We ran PBEsol on BaSrTi2O6 (Imm2) and found that its V/N is 12.3 A^3/atom.
Measurements on WTe2 (1T') find a band gap of 0.06 eV (monolayer, film, epitaxial, approximate, spin-orbit gap, STS and ARPES). When 2H-tungsten(IV) telluride is calculated with GW (G0W0 from PBE), the computed bandgap energy is 1.15 eV.
Experiment gives GeLi2O6Te (R3) a = 4.996, c = 14.335 Å (single crystal, 273 K, single-crystal X-ray diffraction). We ran PBE on rhombohedral GeLi2O6Te (R3, No. 146) and found that its calculated density is 5.259 g/cc, its mean distance to the closest neighbouring atom is 1.928 angstrom, its a-axis length is 5.061 angstrom, its cell length c is 13.24 angstrom and its avg. NN distance at the Ge site (6 neighbors) is 1.933 angstrom.
We ran PBE+U on triclinic BrGdMoO4 (P-1, No. 2) and found that its V/N is 18.9 A^3/atom.
Experiment gives GaP (F-43m) a shear modulus of 55.3 GPa (isotropic average of measured elastic constants) and a Young's modulus of 139 GPa (polycrystal, 298 K). We ran r2SCAN+rVV10 on hexagonal GaP (gallium monophosphide) (P-6m2, No. 187) and found that its polycrystalline shear modulus in the Voigt-Reuss-Hill approximation is 26.84 GPa, its E_Hill is 66.87 GPa, its elastic tensor component C11 is 223.0 GPa, its elastic tensor component C12 is 90.83 GPa and its elastic tensor component C13 is 8.79 GPa.
We ran PBE on CaTiCd4Sb4 (P2/m) (+1.2% uniaxial strain along [010]) and found that its net spin moment is 0.18 μB per atom.
We ran PBEsol on hexagonal ordered Ir2Si0.5Ge0.5 (P-6m2, No. 187) and found that its enthalpy of formation is -0.17 eV per atom.
When Co3Au (Pm-3m) (+4.5% uniaxial strain along [111], other dimensions held) is calculated with PBEsol, the average DOS within approximately ±0.2 eV of the Fermi level is 1.106 states/eV per atom, the mean magnitude of the group velocity on the Fermi surface is 3.075 10⁵ m/s, the spin polarisation in the vicinity of the Fermi level is -75.20 %, the highest spin moment of any atom is 1.830 μB, the strain energy is 27.59 meV/atom and the uniaxial stress σ (positive in tension) is 15.13 GPa.